At the DFT-LDA level, Ca3Sb2S4Te2 in R-3m (-0.75% biaxial strain in the (0001) plane) shows a calculated smallest direct gap of 1.038 eV. According to HSE06+BSE, Li2IBr in I-42d has a binding energy of the lowest direct exciton of 0.578 eV, an energy of the lowest bright exciton of 4.873 eV and a refractive index at 589 nm with excitons of 1.919. At the MS1 level, CsKHgSe2 in I-4m2 shows a hole mass (harmonic mean over directions) of 0.333 m_e. According to DFT (PBEsol), CaCu in R-3m has a resistivity from phonons at 300 K (in the basal plane) of 7.814 μΩ cm, a resistivity from phonons at 300 K (along c) of 10.54 μΩ cm, an electron-phonon coupling constant λ of 0.188 and an electrons' mean free path at 300 K of 16.76 nm. At the r2SCAN+rVV10 level, BaAl2PtSi in I4mm shows a density of states within about 0.2 eV of the Fermi level of 0.412 states/eV per atom. According to HSE06 hybrid DFT, YScCu2Ga2 in P-3m1 (at 9 GPa) has a lowest optical phonon at the zone centre (negative if imaginary) of 99.14 cm⁻¹. At the DSH level, BaP2O6 in P-31m (on the lattice of RaP2O6) shows a calculated band gap of 8.0 eV. At the r2SCAN meta-GGA level, BaCuSn in Imm2 (remark: doubtful) shows an electron-phonon coupling constant λ of 0.281 and an electrons' mean free path at 300 K of 13.58 nm. According to r2SCAN+rVV10, WOF4 in I4 has a calculated band gap of 5.0 eV. At the PET-OMat-S (machine-learned potential) level, Zr2VC3 in I4/mmm (remark: without LO-TO splitting) shows a top optical phonon of 734 cm⁻¹. According to r2SCAN meta-GGA, MgZn2O3 in I-4m2 (+2% biaxial strain in the (001) plane, other dimensions held) has a calculated smallest direct gap of 1.882 eV. Experiment gives MgZn2O3 (alloy, P63mc) a band gap of 3.99 eV (film, optical transmission). At the r2SCAN+D3(BJ) level, Na3LiH4Se4 in P1 shows a mean electron mass of 0.39 electron masses. At the HSE06 hybrid DFT level, K2HfTeO6 in Fm-3m shows a calculated smallest direct gap of 4.302 eV. At the DFT (PBEsol) level, Ti3AlN4 in Pm-3m shows an energy of formation of -1.7 eV per atom. At the DFT (PBEsol) level, K2Ca2I5Br in P1 shows a volume of 42 Å³ per atom. At the mBEEF level, Th2As2Se in P-3m1 shows a mean electron mass of 0.26 electron masses.